Computed values

crystal  symmetry  case  method  remark  volume [Å³/atom]  measured
TaInN2O  C2/m  -  GGA-PBEsol  -  12.1  -
Al2Co2Ti  I4/mmm  -1% biaxial strain in the (001) plane  EAM (force field)  -  14.4  -
Ge2Sb2Te5  Cm  -3% uniaxial strain along [001]  PET-MAD-S 1.6 (machine-learned potential)  -  31.2  -
gamma-CuTi-type AgTi  -  -0.8% biaxial strain in the (110) plane  GGA-PBEsol  -  16.5  unstrained AgTi (P4/mmm): volume 17.17 Å³/atom (diffraction)
Al2NiAg  P-6m2  -  EAM (force field)  doubtful: it relaxed to a cell whose proportions differ from the given one's by over 8%  15.4  -
BeSiAs2  R3m  -  revTPSS  -  19.0  -
ordered InP0.6As0.4  I-4m2  -  LDA  -  26.0  -
AlCo  R-3m  +1% biaxial strain in the (0001) plane  GGA-PBE  -  13.2  -
Hf2PdPtGeSi  Pmm2  -  GGA-PBEsol  -  18.6  -
MnRu  Pm-3m  -  PET-OMat-S (machine-learned potential)  -  13.4  -
Ni8PdPtFe2  Pm  -4.5% uniaxial strain along [001]  GGA-PBE  -  11.8  -
fcc In  -  -  WC  -  26.0  In (I4/mmm): volume 25.49 Å³/atom (diffraction)